Calculated properties

VSiGe (P3112) was studied in PET-OMat-S (machine-learned potential), where its formation enthalpy equals -0.28 eV/atom.

Sc3In2Ga2N7 (R3m) was studied in DFT (PBEsol), where its formation enthalpy equals -0.83 eV/atom.

Within DFT (r2SCAN), Ga4 P1 Sb3 (P-43m) is found to have a formation enthalpy of -0.25 eV/atom.

Within hybrid DFT (HSE06), C10 Hf1 Ta4 Ti3 V2 (Pm) is found to have a formation enthalpy of -0.80 eV/atom.

Within BEEF-vdW, O4 Ti1 V1 (Pmma) (remark: doubtful: it includes the strain energy of another functional's geometry) is found to have a formation enthalpy of -2.70 eV/atom.

Within DFT (r2SCAN), Al2 Au8 Y1 (C2/m) is found to have a formation enthalpy of -0.43 eV/atom.

Ag3 Pd1 Sb4 Sr2 (P-4m2) was studied in optB88-vdW (remark: doubtful: it includes the strain energy of another functional's geometry), where its formation enthalpy equals -0.49 eV/atom.

Within SevenNet-0 (machine-learned potential), Br4 Cu1 Ga1 (I-4) is found to have a formation enthalpy of -0.80 eV/atom.

Within HSE06+D3(BJ), a 2D sheet of Hf1 Se2 Te4 Zr2 (Cm) (1-layer slab) (remark: doubtful: it includes the strain energy of another functional's geometry) is found to have a formation enthalpy of -0.99 eV/atom.

As measured, LiNbO3 (rhombohedral, R3c) has a formation enthalpy of -1342 kJ/mol, or -2.782 eV/atom (powder, 298 K, oxide melt solution calorimetry with thermochemical cycle). Within DFT (PBEsol), ilmenite-type LiNbO3 is found to have a formation enthalpy of -2.65 eV/atom.

Within DFT-LDA, Zr2NiAu3Al2 (P3m1) (remark: doubtful: it includes the strain energy of another functional's geometry) is found to have a formation enthalpy of -0.63 eV/atom.

Within GAM, ZrNbTa2SiGe (Imm2) is found to have a formation enthalpy of -0.59 eV/atom.

Within DFT (r2SCAN), Cr1 W1 (Pm-3m) is found to have a formation enthalpy of 0.14 eV/atom.

Within SOGGA, Cs1 Na1 S2 Zn1 (C2/c) is found to have a formation enthalpy of -1.00 eV/atom.

Within MACE-MPA-0 (machine-learned potential), Au1 Rb1 Te2 Zn1 (Cmme) is found to have a formation enthalpy of -0.59 eV/atom.

Ge2 Pd3 Ru1 Si2 (Pm) was studied in hybrid DFT (HSE06) (remark: doubtful: it includes the strain energy of another functional's geometry), where its formation enthalpy equals -0.60 eV/atom.